## orthorhombic CrWO4 (Cmmm), +1% uniaxial strain along [001]
DFT (PBE) results
density of states within about 0.4 eV of the Fermi level: 0.202 states/eV per atom
largest spin moment on one atom: 2.697 μB
energy relative to the unstrained cell: 0.701 meV/atom
uniaxial stress, positive in tension: 1.977 GPa

## tetragonal Zr2Ba3Te7 (I4/mmm)
PBE+SOC results
density of states within about 0.4 eV of the Fermi level: 0.227 states/eV per atom

## hexagonal TiNbN2 (P-6)
DFT-LDA results
density of states within about 0.4 eV of the Fermi level: 0.423 states/eV per atom

## HfVO4 (Pc), at 4 GPa
DFT (PBEsol) results
density of states within about 0.4 eV of the Fermi level: 0.347 states/eV per atom
spin polarisation near the Fermi level: 96.92 %
largest spin moment on one atom: 0.983 μB

## Au6AsPO8 (P23), on the lattice of Ag6AsPO8
DFT-LDA results
remark: doubtful
density of states within about 0.4 eV of the Fermi level: 0.313 states/eV per atom

## trigonal SnCdCu2O4 (P312), +1% biaxial strain in the (10-10) plane
r2SCAN meta-GGA results
density of states within about 0.4 eV of the Fermi level: 0.147 states/eV per atom

## trigonal Mo3Ti3C2P4 (P-3m1)
DFT (PBEsol) results
density of states within about 0.4 eV of the Fermi level: 0.426 states/eV per atom
shear modulus (Hill average): 125.7 GPa
Young's modulus (Hill average): 315.3 GPa
elastic constant C11: 346.7 GPa
elastic constant C12: 101.9 GPa
elastic constant C13: 153.9 GPa

## HfWSiGe (Pmmm)
DFT (PBEsol) results
density of states within about 0.4 eV of the Fermi level: 0.529 states/eV per atom

## monoclinic Zr4GeSb7 (Pm), +0.8% biaxial strain in the (001) plane
r2SCAN meta-GGA results
density of states within about 0.4 eV of the Fermi level: 0.278 states/eV per atom
energy relative to the unstrained cell: 1.805 meV/atom
mean in-plane stress, positive in tension: 1.528 GPa

## rhombohedral GaIn6Te6Se (R3m)
DFT (PBE) results
density of states within about 0.4 eV of the Fermi level: 0.399 states/eV per atom

## orthorhombic Ni2CoMn (Pmmm), -1.2% uniaxial strain along [100]
DFT (PBEsol) results
density of states within about 0.4 eV of the Fermi level: 1.286 states/eV per atom
largest spin moment on one atom: 2.802 μB
energy relative to the unstrained cell: 1.447 meV/atom
uniaxial stress, positive in tension: -3.575 GPa

## L10 PdFe, spins ferromagnetic
DFT (PBEsol) results
density of states within about 0.4 eV of the Fermi level: 0.741 states/eV per atom
spin polarisation near the Fermi level: -57.77 %
largest spin moment on one atom: 2.878 μB
measured: PdFe (P4/mmm): ordered moment 3.01 μB (for Fe, extrapolated from room temperature to 0 K, by neutron diffraction)